Calculated properties

Calculations on NbHfN<sub>2</sub> (Pmmn) with PBEsol yield a cell volume per atom of 10.9 A^3/atom.

With r2SCAN, we obtain for hcp Pb (P63/mmc) a cell volume per atom of 30.8 A^3/atom. Experiment gives Pb (P63/mmc) a volume of 29.31 Å³/atom (diffraction).

With PBEsol, we obtain for Al3P2As (P3m1) a cell volume per atom of 21.3 A^3/atom.

Calculations on Mg<sub>3</sub>CaSe<sub>4</sub> (Pm-3m) with PBEsol yield a cell volume per atom of 21.7 A^3/atom.